Calculated properties

ThRhPt2 (#123), no spin; r²SCAN+rVV10; formation enthalpy -1.0 eV atom⁻¹
nickel monosilicide (#59); r²SCAN; formation enthalpy -0.4 eV atom⁻¹; vs measured: NiSi (Pnma): formation enthalpy = -20.6 kcal/mol (298 K)
CuAlGeSiAs4 (I-4); HSE06; formation enthalpy -0.2 eV atom⁻¹
BaAl2O4 (P6322); r²SCAN+rVV10; formation enthalpy -3.4 eV atom⁻¹; vs measured: BaAl2O4 (P63): formation enthalpy = -2324 kJ/mol, or -3.441 eV/atom (298 K, Kubaschewski's thermochemical tables)
Zr2Zn (#139); PBEsol; formation enthalpy -0.2 eV atom⁻¹
TaBe3 (R-3m); r²SCAN; formation enthalpy -0.3 eV atom⁻¹
MgI2 (Ibam); HSE06; formation enthalpy -1.2 eV atom⁻¹; vs measured: MgI2 (P-3m1): formation enthalpy = -364 kJ/mol (298 K)
UOsTe (#216); r²SCAN+rVV10; formation enthalpy -0.1 eV atom⁻¹
WBO4 (#38); r²SCAN+U; formation enthalpy -2.2 eV atom⁻¹
Ba5AgP3 (#193); r²SCAN; formation enthalpy -1.0 eV atom⁻¹
Rb4CaO3 (#9); r²SCAN; formation enthalpy -1.5 eV atom⁻¹
ZnV4O11 (C2/m); r²SCAN; formation enthalpy -2.4 eV atom⁻¹
MgCd3Si4P8 (#9); HSEsol; formation enthalpy -0.3 eV atom⁻¹
Sm7ScMo6O30 (#148); r²SCAN+U; formation enthalpy -2.9 eV atom⁻¹
NaP4N7 (#15); r²SCAN+rVV10; formation enthalpy -0.7 eV atom⁻¹
ZrNi2Be3 (#191); r²SCAN+rVV10; formation enthalpy -0.4 eV atom⁻¹
Ca2YSiO (#62); r²SCAN; formation enthalpy -1.5 eV atom⁻¹
CsRbAu2 (#225); r²SCAN; formation enthalpy -0.3 eV atom⁻¹
Pt2Te (Cmcm); r²SCAN+D4; formation enthalpy -0.2 eV atom⁻¹
zinc tin phosphide (#115); r²SCAN; formation enthalpy -0.3 eV atom⁻¹; vs measured: ZnSnP2 (I-42d): formation enthalpy = -86.6 kJ/mol
Y4Cr2NbSbO14 (#12); r²SCAN+U; formation enthalpy -3.1 eV atom⁻¹
MgZr2N3 (#164); r²SCAN+rVV10; formation enthalpy -1.8 eV atom⁻¹
Be6Al4Si8C11N4 (#156); r²SCAN+rVV10; formation enthalpy -0.6 eV atom⁻¹
YbMg5Pd (#63); r²SCAN; formation enthalpy -0.3 eV atom⁻¹
AgNbS2 (R3m); r²SCAN+rVV10; formation enthalpy -0.9 eV atom⁻¹
SrLa2O4 (#166); HSE06; formation enthalpy -3.2 eV atom⁻¹
CuNiO2 (#65); r²SCAN+U; formation enthalpy -0.9 eV atom⁻¹
BaYZrN3 (#15); HSEsol; formation enthalpy -1.6 eV atom⁻¹
Cs2FeO4 (Pnma); r²SCAN; formation enthalpy -1.6 eV atom⁻¹
CaYbSe2 (R-3m); HSE06; formation enthalpy -2.2 eV atom⁻¹
SmBiO3 (R-3); HSE06; formation enthalpy -2.3 eV atom⁻¹
Ti2TlC MAX phase; r²SCAN; formation enthalpy -0.7 eV atom⁻¹